First-principles data

We ran DFT (r2SCAN) on the (01$\bar{1}$8) surface of SrAl$_{2}$O(BO$_{3}$)$_{2}$ (space group R$\bar{3}$c) (terminated by O over Al, from the bulk band edges) and found that its E$_{vac}$ − E$_{VBM}$ is 7.47 eV. When a silicon self-interstitial adjacent to substitutional zinc in diamond cubic Si is calculated with DFT (r2SCAN) (remark: Zn_Si–Si_i(+2) has rearranged away from the named sites; Zn_Si–Si_i(+1) has rearranged away from the named sites), the charge-state transition level (2+/+) referenced to the VBM is 0.02 eV. When the (210) surface of rock-salt CaS (space group Fm$\bar{3}$m) (terminated by a half-occupied layer of CaS over CaS, from the bulk band edges) is calculated with hybrid DFT (HSE06), the E$_{vac}$ − E$_{VBM}$ is 5.47 eV. We ran DFT (r2SCAN) on the (010) surface of SrLaZn$_{10}$ (space group Pmmm) (terminated by a half-occupied layer of Zn over LaZn$_{3}$ and, on the other side, terminated by a half-occupied layer of Zn over SrZn$_{3}$) and found that its surface energy averaged over both terminations is 1.11 J/m^2 and its tensile surface stress averaged over both faces and all in-plane directions is 0.5 N/m. When the (010) surface of ZnVP$_{2}$O$_{7}$ (space group P2$_{1}$/c) (terminated by Zn over V) is calculated with r2SCAN+U, the unoccupied surface-state position below the conduction band edge is 1.05 eV and the isotropic surface stress f (tensile positive) is -0.5 N/m. We ran r2SCAN+rVV10 with HSE06 band edges on a nitrogen-for-sulfur substitution in CdS (space group P6$_{3}$mc) (site 2b at 1/3 2/3 0.44, in the growth that favours it most) and found that its defect formation energy E^f for a mid-gap Fermi level is 3.01 eV. We ran DFT (r2SCAN) on the (110) surface of Bi2Si2O7 (space group C2/m) (ending in O over O and Bi) and found that its out-of-plane displacement of outer oxygen atoms (positive away from the slab centre) is -0.56 angstrom. We ran r2SCAN+rVV10 on the (001) surface of RbInS2 (space group C2/c) (ending in S over Rb) and found that its isotropic surface stress f (tensile positive) is 0.2 N/m. We ran r2SCAN on a learned potential's paths on Se migration by the vacancy mechanism in rock-salt YSe (space group Fm-3m) (path: the easiest) and found that its barrier height for migration is 1.59 eV. We ran DFT (r2SCAN) on the (010) surface of HfTi3N (space group Pmn21) (ending in Hf over Ti) and found that its E$_{vac}$ − E$_{F}$ is 3.42 eV. When La on Ca's site next to O on F's site in CaF2 (space group Fm-3m) is calculated with hybrid DFT (HSE06) (remark: the host may rearrange around La_Ca–O_F(+2)), the charge-state transition level (2+/+) referenced to the VBM is 1.64 eV and the charge-state transition level (2+/+) under the CBM is 7.81 eV. When a magnesium-for-aluminum substitution in Al$_{4}$SiO$_{8}$ (space group C2/m) (site 4i at 0.24 0 0.64) is calculated with r2SCAN with HSE06 band edges (remark: further charges may be stable), the 300 K emission peak width (FWHM) for capture of a CBM electron by the 0 charge state is 0.82 eV. When the (010) surface of stibioclaudetite (SbAsO$_{3}$) (terminated by AsO over SbO) is calculated with r2SCAN+rVV10, the specific surface energy is 0.20 J/m^2. When the (120) surface of Ba(OH)$_{2}$·H$_{2}$O (space group Pmc2$_{1}$) (terminated by H over a half-occupied layer of O$_{2}$H$_{2}$, a half-occupied layer of O$_{2}$H$_{2}$, O, Ba, H and H) is calculated with r2SCAN+rVV10, the specific surface energy is 0.55 J/m^2. We ran r2SCAN+rVV10 on FeSbO$_{2}$At (space group P2$_{1}$/m) and found that its M$_{tot}$ (monolayer) is 4 μB per formula unit, its monolayer thickness between outermost atomic centers is 6.72 angstrom, its stacking period per layer in the parent crystal is 7.62 angstrom and its nearest atom-pair distance across the interlayer gap is 3.89 angstrom. When a gallium-site vacancy in ZnGa$_{2}$SiAs$_{4}$ (space group I$\bar{4}$2m) (in the growth that favours it most) is calculated with r2SCAN with HSE06 band edges (remark: further charges may be stable), the E$_{f}$(q = -3, E$_{F}$ = E$_{VBM}$) is 4.55 eV. We ran r2SCAN with HSE06 band edges on an oxygen-site vacancy in Sr$_{3}$Ga$_{3}$SbSi$_{2}$O$_{14}$ (space group P321) (site 6g at 0.09 0.22 0.77) (remark: further charges may be stable; From another starting structure this defect rearranged the whole cell, so a lower form exists, its energies are upper limits, and its levels may be wrong) and found that its emission FWHM at 300 K for hole capture in charge state +1 is 0.74 eV. When a nitrogen-for-oxygen substitution in AlTaO$_{4}$ (space group I4$_{1}$md) (site 8b at 0 0.19 0.76) is calculated with hybrid DFT (HSE06) (remark: further charges may be stable), the charge-state transition level (0/-) referenced to the VBM is 1.58 eV and the charge-state transition level (0/-) under the CBM is 2.70 eV. We ran r2SCAN with HSE06 band edges on Al on P's site in Ca3AlP3 (space group Pnma) (site 4c at 0.04 0.25 0.35) and found that its zero-phonon line (ZPL) for hole capture at q = -1 is 0.99 eV, its relaxation energy for hole capture in charge state -1 is 0.30 eV, its ⟨ħω⟩ (h⁺ capture, initial q = -1) is 31 meV, its lower bound on the Huang–Rhys factor S for hole capture in charge state -1 is 9.7, its classical NMP hole-capture barrier (initial charge state -1) is 0.39 eV and its peak photon energy emitted if hole capture by the -1 charge state is radiative is 0.69 eV. We ran DFT (r2SCAN) on the (0001) surface of DyOs$_{2}$ (space group P6$_{3}$/mmc) (terminated by a half-occupied layer of Os over Dy) and found that its specific surface energy is 2.22 J/m^2. We ran DFT (r2SCAN) on In$_{3}$GaO$_{6}$ (space group R$\bar{3}$) and found that its formation energy per atom is -1.89 eV/atom. When a zinc antisite on the sulfur site in MgZn$_{2}$S$_{3}$ (space group Imm2) (site 4d at 0 0.17 0.26) is calculated with r2SCAN with HSE06 band edges (remark: further charges may be stable), the zero-phonon line for electron capture in charge state +2 is 1.88 eV, the lattice reorganization energy λ (e⁻ capture, initial q = +2) is 0.73 eV, the ⟨ħω⟩ (e⁻ capture, initial q = +2) is 21 meV, the lower bound on the electron–phonon coupling strength (Huang–Rhys S) for electron capture at defect charge +2 is 34.9, the configuration-coordinate crossing-point barrier for electron capture by the +2 charge state is 0.45 eV and the E$_{em}$ (radiative e⁻ capture, initial charge +2) is 1.15 eV. We ran DFT (r2SCAN) on a magnesium-for-zirconium substitution adjacent to a calcium-for-zirconium substitution in monoclinic ZrO$_{2}$ (remark: the host may rearrange around Ca_Zr–Mg_Zr(-1); the host may rearrange around Ca_Zr–Mg_Zr(-2)) and found that its charge-state transition level (-/2-) referenced to the VBM is 0.68 eV. We ran hybrid DFT (HSE06) on a gallium-site vacancy adjacent to a silicon-for-gallium substitution in hexagonal GaN and found that its complex binding energy for Fermi level at the valence band maximum (positive means attraction) is -0.26 eV, its complex binding energy for Fermi level in the middle of the gap (positive means attraction) is 1.06 eV, its complex binding energy for Fermi level at the conduction band minimum (positive means attraction) is 1.65 eV and its complex binding energy for neutral defects (positive means attraction) is 2.72 eV. When the (10$\bar{1}$) surface of CaMn$_{2}$Bi$_{2}$ (space group P2$_{1}$/m) (terminated by Bi over Mn, from the bulk band edges) is calculated with hybrid DFT (HSE06), the E$_{vac}$ − E$_{VBM}$ is 3.82 eV. When an oxygen antisite on the iodine site in NdBi$_{2}$O$_{4}$I (space group P4/mmm) is calculated with hybrid DFT (HSE06) (remark: 4f levels left out), the charge-state transition level (+/-) referenced to the VBM is 0.90 eV and the charge-state transition level (+/-) under the CBM is 1.15 eV. When RuIrO$_{4}$ (space group I4$_{1}$md) is calculated with DFT (r2SCAN), the formation energy per atom is -1.08 eV/atom. When a fluorine antisite on the sulfur site in α-YSF is calculated with r2SCAN with HSE06 band edges, the charge-state transition level (+/0) referenced to the VBM is 2.26 eV and the charge-state transition level (+/0) under the CBM is 0.02 eV. We ran DFT (r2SCAN) on the (01$\bar{1}$2) surface of Sc$_{2}$RuZn$_{3}$ (space group R$\bar{3}$m) (terminated by 2 Zn over Sc and, on the other side, terminated by Sc over RuZn) and found that its surface energy averaged over both terminations is 1.65 J/m^2 and its tensile surface stress averaged over both faces and all in-plane directions is 1.3 N/m. When a phosphorus-for-sulfur substitution in marcasite FeS$_{2}$ (space group Pnnm) is calculated with r2SCAN with HSE06 band edges (remark: further charges may be stable), the number of unpaired electrons in the 0 charge state is 1 and the number of unpaired electrons in the -1 charge state is 0.00. We ran DFT (r2SCAN) on electron self-trapping in Sn(SO$_{3}$)$_{2}$ (space group P2$_{1}$/c) and found that its E$_{trap}$ is 0.78 eV, its E$_{c}$ − E$_{t}$ is 2.21 eV, its lattice deformation energy is 1.43 eV and its hopping barrier is 0.56 eV. When perovskite CuSeO$_{3}$ (space group Pnma) is calculated with DFT (r2SCAN), the V/N is 11.8 Å3/atom. Experimentally, CuSeO3 (P-1) has a volume of 13.20 Å³/atom (diffraction).